Na2PdSe2(100) surface in Cmc21, orthorhombic, 7.4-Å-thick slab
functional: PBEsol
theoretical band gap: 0.37 eV

TiZr2Ga2 in P4/mbm
functional: PBEsol+DMFT
theoretical band gap: 0.00 eV

Mg3ZnO4 in Imm2, (100) surface, 7.0 Å film
functional: vdW-DF-C09
theoretical band gap: 2.47 eV

ordered Ta3W0.5Mo0.5(100) surface in I4/mmm, tetragonal, 9.1-Å-thick slab
functional: HSE06
theoretical band gap: 0.00 eV

PdPb2(100) surface in I4/mcm, tetragonal, 17.2-Å-thick slab
functional: HISS
theoretical band gap: 0.00 eV
measured: bulk PdPb2 (I4/mcm): band gap 0 eV (a metal, no gap)

TlI-type thallous bromide, 2D slab, 4-layer slab
functional: TM
theoretical band gap: 2.31 eV
measured: bulk TlBr (Pm-3m): band gap 2.7 eV

W3Te4(10-11) surface in R-3, rhombohedral, 14.1-Å-thick slab
functional: r²SCAN+rVV10
theoretical band gap: 0.00 eV

wurtzite aluminum arsenide
functional: r2SCAN
theoretical band gap: 2.12 eV
measured: AlAs (F-43m): band gap 2.17 eV (298 K)

Y2ZnAl in Fm-3m
functional: mBEEF
theoretical band gap: 0.00 eV

ordered Hf0.2Zr0.8C(110) surface in I4/mmm, tetragonal, 9.3-Å-thick slab
functional: HISS
theoretical band gap: 0.00 eV

BaSr3S4 in P63/mmc
functional: r2SCAN
theoretical band gap: 2.25 eV

calcium nitride in P-3m1, trigonal
functional: HSE06
theoretical band gap: 2.74 eV
measured: Ca3N2 (α, anti-bixbyite, Ia-3): band gap 1.55 eV

ZrTaCoSi2 in I-4m2, tetragonal
functional: HSE06
theoretical band gap: 0.00 eV

thallium chloroplatinate(111) surface in Fm-3m, cubic, 22.4-Å-thick slab
functional: HSE12s
theoretical band gap: 3.17 eV

ZrFePd4 in F-43m, cubic
functional: LDA
theoretical band gap: 0.00 eV

ZrSnPtSe6 in Cm, monoclinic
functional: MS1
theoretical band gap: 0.95 eV

TaMn2Ge(110) surface in Fm-3m, cubic, 6.2-Å-thick slab
functional: r²SCAN+rVV10
theoretical band gap: 0.00 eV

YAu2Ga2 in P4/nmm, (100) surface, 6.4 Å film
functional: r2SCAN
theoretical band gap: 0.00 eV

Cs2Sb(110) surface in Pnma, orthorhombic, 8.8-Å-thick slab
functional: HSE06
theoretical band gap: 0.17 eV

hafnium dioxide(100) surface in Pmn21, orthorhombic, 5.1-Å-thick slab
functional: HSE06
theoretical band gap: 4.12 eV
measured: bulk HfO2 (phase not stated): band gap 5.78 eV

SnZrS2Se2 in P-1, triclinic
functional: HSE06+D3(BJ)
remark: doubtful
theoretical band gap: 0.26 eV

BaPtTe in P63/mmc, (11-20) surface, 6.9 Å film
functional: HSE12
theoretical band gap: 1.30 eV

ordered InP0.5Sb0.5, thin (110)-oriented layer, roughly 9 angstroms thick
functional: HISS
theoretical band gap: 1.76 eV

Ni3Ag3Sn2(11-20) surface in R-3m, rhombohedral, 6.5-Å-thick slab
functional: HSE06
theoretical band gap: 0.00 eV

Li2CaBr4(110) surface in C2/m, monoclinic, 16.2-Å-thick slab
functional: TASK
theoretical band gap: 6.52 eV

Hf2ZrN in Pnna, (110) surface, 9.4 Å film
functional: HSE06
theoretical band gap: 0.00 eV

Au2Sn2Sb in Cmc21, orthorhombic
functional: HSE12s
theoretical band gap: 0.00 eV

Ra2TeF2 in I4/mmm, tetragonal
functional: r2SCAN
theoretical band gap: 2.92 eV

Mg3Gd in Fm-3m, cubic
functional: HSE06
remark: not the ground state
theoretical band gap: 0.00 eV

TaRhCoZn in I-4m2, tetragonal
functional: HSE06
theoretical band gap: 0.00 eV

BaIn2Ga2(100) surface in I4/mmm, tetragonal, 9.5-Å-thick slab
functional: MS-B86bl
theoretical band gap: 0.00 eV

MoInO4(001) surface in P21/c, monoclinic, 7.3-Å-thick slab
functional: HSE06
theoretical band gap: 2.22 eV